DFT results

Formula & Space group & System & Functional & Result & experiment \\
\hline
Ag3BiInSn & R3 & +1.5% [0001]/[1-100] shear strain & DFT-PBEsol & electronic DOS in a window of about ±0.2 eV centered on the Fermi energy 0.362 states/eV per atom & - \\
SnS2 & P21/c & -3% biaxial strain in the (100) plane & B1WC & calculated min. direct gap 2.995 eV & unstrained SnS2 (P-3m1): smallest direct gap = 2.88 eV (optical measurement) \\
ordered Mg0.25Hg0.75S & P-43m & - & DFT-PBEsol & directional harmonic mean hole mass ⟨1/mh*⟩⁻¹ 0.155 m0; arithmetic mean of the Voigt and Reuss shear moduli 16.03 GPa; modulus of elasticity (Hill average) 44.12 GPa; elastic stiffness constant C11 71.04 GPa; elastic stiffness constant C12 53.65 GPa & - \\
Fe6IrPtTi8 & I4/mmm & (110)-plane biaxial strain: -1% & DFT-r2SCAN & strain perpendicular to the (110) plane 0.840 % & - \\